Computed values

According to GGA-PBEsol, AgLaY4 (P4/mmm) has a density of states within about 0.2 eV of the Fermi level of 1.565 states/eV per atom, a shear modulus (Hill average) of 20.88 GPa, a Young's modulus (Hill average) of 54.19 GPa, an elastic constant C11 of 78.61 GPa, an elastic constant C12 of 19.52 GPa and an elastic constant C13 of 39.32 GPa. According to r²SCAN, AlN (aluminum nitride) (P42/mnm) ((110) in-plane biaxial strain of +2%) has a volume of 11.1 Å³ per atom. Experimentally, unstrained AlN (P63mc) has a volume of 10.43 Å³/atom (diffraction). According to PET-MAD-S 1.6 (machine-learned potential), ClK2LiO (P4/mmm) (remark: without LO-TO splitting) has a top optical phonon of 707 cm⁻¹. According to PET-OMAD-S (machine-learned potential), Au3W (Pmmm) has a volume of 16.4 Å³ per atom.